DFT results

r2SCAN+rVV10 gives LaAuO₂(SeO₄) [P1̄, no. 2] a volume of 15.2 Å³/atom.

r2SCAN+U gives CsFeO2 [I-42d] a volume of 18.5 Å³/atom.

r2SCAN+rVV10 predicts that FrSb3F10 [Cm] has a volume of 19.1 Å³/atom.

DFT-r2SCAN predicts that Eu₃Lu₄O₉ [C2/m, no. 12] has a volume of 14.3 Å³/atom.

optB86b-vdW gives IrTeBr [C2/m, no. 12] a volume of 25.1 Å³/atom.

DFT-PBE gives LiGd₂AuO₆ [P2₁/c, no. 14] a volume of 12.1 Å³/atom.

DFT-PBE gives Cu3VTe4 [P-43m] a volume of 26.4 Å³/atom.

r2SCAN+rVV10 predicts that Cs₂Rh₃Nb₃Te₁₂ [P1, no. 1] (non-spin-polarized) has a volume of 34.8 Å³/atom.

r2SCAN+rVV10 predicts that CuGaO₃ [C2/m, no. 12] has a volume of 10.2 Å³/atom.

DFT-r2SCAN predicts that Sc₃Pd₃GeAs₂ [P6̄2m, no. 189] has a volume of 17.1 Å³/atom.

DFT-r2SCAN predicts that CsMnCrTe₂ [Cccm, no. 66] has a volume of 31.9 Å³/atom.

r2SCAN+rVV10 gives Li₉Pd₂O₄F₅ [Immm, no. 71] a volume of 9.1 Å³/atom.

r2SCAN+U gives La₂Ti₃O₉ [I4mm, no. 107] a volume of 13.3 Å³/atom.

HSEsol predicts that ordered KBr₀.₅Cl₀.₅ [Cmc2₁, no. 36] has a volume of 32.9 Å³/atom.

DFT-HSE06 gives Ba₃Tm₂O₆ [C2/m, no. 12] a volume of 18.3 Å³/atom.

DFT-PBE gives ScW₂CoB₄ [Immm, no. 71] a volume of 10.9 Å³/atom.

DFT-r2SCAN predicts that NaCuV2O6 [Immm] has a volume of 9.6 Å³/atom.

DFT-r2SCAN gives Li₃PaO₄ [I4/mmm, no. 139] a volume of 10.7 Å³/atom.

As measured, LiSbO3 (Pnna) has a volume of 10.78 Å³/atom (diffraction). DFT-r2SCAN gives LiSbO₃ [R3̄, no. 148] a volume of 11.3 Å³/atom.

r2SCAN+rVV10 gives CsHg₄P₃ [P4/mmm, no. 123] a volume of 25.9 Å³/atom.

DFT-r2SCAN gives Hf₃Ni₂₀B₆ [Fm3̄m, no. 225] a volume of 10.2 Å³/atom.

DFT-r2SCAN predicts that NaTaSb₂O₆ [P3̄1c, no. 163] has a volume of 16.9 Å³/atom.

When TaOI2 (C2/m) is measured, the volume is 26.61 Å³/atom (293 K, diffraction). r2SCAN+rVV10 gives TaOI2 [C2/m] a volume of 26.9 Å³/atom.

DFT-r2SCAN gives Na2Cu2ZrS4 [C2/m] a volume of 18.5 Å³/atom.

DFT-r2SCAN predicts that KSr₂Au₃Bi₃ [P6₃/mcm, no. 193] has a volume of 31.2 Å³/atom.

DFT-r2SCAN gives Pd₅In₄ [P4/m, no. 83] a volume of 18.3 Å³/atom.

Experiment gives MoCl2 (Cmce) a volume of 24.79 Å³/atom (diffraction). r2SCAN+U+rVV10 predicts that MoCl₂ [P1̄, no. 2] has a volume of 25.6 Å³/atom.

DFT-PBE predicts that Mn₄B₃C [Pm, no. 6] has a volume of 8.2 Å³/atom.

r2SCAN+U predicts that NiAlCrO4 [Imma] has a volume of 9.7 Å³/atom.

As measured, AgGaO2 (Pna21) has a volume of 13.59 Å³/atom (293 K, diffraction). r2SCAN+rVV10 predicts that β-AgGaO₂ has a volume of 13.4 Å³/atom.

r2SCAN+rVV10 predicts that Li2RhCdIn [R-3m] has a volume of 16.5 Å³/atom.

DFT-PBE predicts that Li₃Ga₃Se₄S₂ [C2, no. 5] has a volume of 22.7 Å³/atom.